First-principles data

r2SCAN meta-GGA gives Sr4CrFeO6 (C2/m, #12) (uniaxially strained by +1.6% along [001], zero transverse strain) a largest spin moment on one atom of 3.511 μB, an energy relative to the unstrained cell of 1.761 meV/atom and a uniaxial stress, positive in tension of 2.605 GPa.
rev-vdW-DF2 predicts that FeNbGe2 (Pmmn, #59) (AFM ↑↑↓↓) has a largest spin moment on one atom of 2.127 μB and an energy relative to the parallel start of 120.6 meV per Fe atom.
HSE06 hybrid DFT predicts that Rb2MnFeC6N6 (Fm-3m, #225) (uniaxially strained by +1% along [111]) has a largest spin moment on one atom of 0.869 μB.
HSE06 hybrid DFT predicts that TiFe4Ir (F-43m, #216) (AFM ↑↑↓↓) has a largest spin moment on one atom of 2.925 μB.
vdW-DF2 predicts that Rb2NaFeBr6 (Fm-3m) (remark: not the ground state) has a largest spin moment on one atom of 3.829 μB.
MGGAC predicts that ScCr2AlO6 (R3) (+1.6% uniaxial strain along [0001]) has a largest spin moment on one atom of 2.873 μB.
HSE06 hybrid DFT gives CaRhF6 (R-3, #148) a largest spin moment on one atom of 0.799 μB.
rVV10 predicts that Fe3S4 (R-3m) has a largest spin moment on one atom of 2.709 μB. As measured, Fe3S4 (Fd-3m) has an ordered moment of 3.25 μB (for Fe, 10 K, neutron powder diffraction).
r2SCAN meta-GGA predicts that Pd2CrTe4 (C2/m, #12) (AFM ↑↑↓↓) has a largest spin moment on one atom of 3.324 μB.
mBJ predicts that Rb2MoOCl5 (I4mm) (+2% biaxial strain in the (110) plane, other dimensions held) has a largest spin moment on one atom of 0.947 μB.
r2SCAN meta-GGA predicts that KUCuS3 (Cmcm, #63) has a largest spin moment on one atom of 2.093 μB.
PBEsol+SOC predicts that Gd3In5O12 (Ia-3d, #230) has a largest spin moment on one atom of 6.745 μB and a largest orbital moment on one atom, in size of 0.017 μB.
r2SCAN meta-GGA predicts that Mg4ZrNbFe2Rh8 (I4/mmm, #139) has a largest spin moment on one atom of 3.460 μB.
rVV10 predicts that CoO (F-43m, #216) (spin arrangement: tetrahedral) has a largest spin moment on one atom of 2.018 μB. Experiment gives CoO (Fm-3m) an ordered moment of 3.8 μB (for Co, bulk).
HSE06 hybrid DFT gives KCdCrBr6 (P312) (-0.5% biaxial strain in the (0001) plane) a largest spin moment on one atom of 3.056 μB, an energy relative to the unstrained cell of 0.207 meV/atom and a mean in-plane stress, positive in tension of -0.192 GPa.
HSE06 hybrid DFT predicts that PbNiC2O6 (R-3m, #166) (under 7.5 GPa pressure) has a largest spin moment on one atom of 1.760 μB.
vdW-DF-C09 gives Cs3FeO4 (I4/mmm, #139) a largest spin moment on one atom of 2.914 μB.
DFT-LDA predicts that ZnMnAsO (P4/nmm, #129) (AFM ↑↑↓↓) has a largest spin moment on one atom of 3.263 μB and an energy relative to the parallel start of -6.729 meV per Mn atom.
mBEEF gives Ca2NiN2 (I4/mmm, #139) (under +3.6% shear between [001] and [110]) a largest spin moment on one atom of 1.104 μB.
HSE06+D3(BJ) predicts that Cu2MoCl6 (R-3, #148) (biaxial ε_∥ = -1.5%, (0001) plane) has a largest spin moment on one atom of 1.780 μB.
MS1 gives Nb2RuIrO8 (Imm2, #44) a largest spin moment on one atom of 0.713 μB.
r2SCAN meta-GGA gives ZnMn2TiO6 (R3) (+0.75% biaxial strain in the (0001) plane) a largest spin moment on one atom of 4.163 μB, an energy relative to the unstrained cell of 1.343 meV/atom and a mean in-plane stress, positive in tension of 2.824 GPa.
HISS predicts that Cu4O3 (I41/amd) (-2.4% biaxial strain in the (110) plane) has a largest spin moment on one atom of 0.752 μB. When Cu4O3 (I41/amd) is measured, the ordered moment is 0.46 μB (for Cu, on Cu²⁺, the only magnetic site, by neutron diffraction, on a natural single crystal).
r²SCAN+rVV10 predicts that CrNiF6 (R-3, #148) ((0001) in-plane biaxial strain of -3%, no out-of-plane cell relaxation) has a largest spin moment on one atom of 1.820 μB, an energy relative to the unstrained cell of 7.172 meV/atom and a mean in-plane stress, positive in tension of -3.931 GPa.
r²SCAN+rVV10 gives MgV5O12 (C2, #5) (uniaxially strained by +2% along [100], zero transverse strain) a largest spin moment on one atom of 2.061 μB.
r²SCAN+rVV10 predicts that rhombohedral BiFeO3 (R3c, #161) (under +6.75% shear between [1-100] and [0001]) has a largest spin moment on one atom of 3.949 μB. In experiments on unstrained BiFeO3 (perovskite, R3c), the ordered moment is 3.7 μB (for Fe, neutron diffraction).
HSE06 hybrid DFT gives RbCrS2O8 (P-3, #147) (under +1.2% shear between [0001] and [1-100]) a largest spin moment on one atom of 2.850 μB, an energy relative to the unstrained cell of 0.127 meV/atom and a shear stress of 0.240 GPa.
r2SCAN meta-GGA predicts that Rb3MnFe2F9 (P4/mmm, #123) has a largest spin moment on one atom of 4.630 μB.
PBE+U gives Ba3Co2O6 (I4/mmm, #139) a largest spin moment on one atom of 2.850 μB.
r2SCAN meta-GGA predicts that BaSrCrNbO6 (F-43m, #216) (AFM, alternating (111) planes) has a largest spin moment on one atom of 2.756 μB and an energy relative to the ferromagnetic start of -27.11 meV per Cr atom.
optB88-vdW gives C12H20CoN2O12 (C2/m, #12) (under 1 GPa pressure) a largest spin moment on one atom of 2.655 μB.
PBE+U predicts that Rb2Ag3CrO4 (Ibam, #72) has a largest spin moment on one atom of 2.030 μB.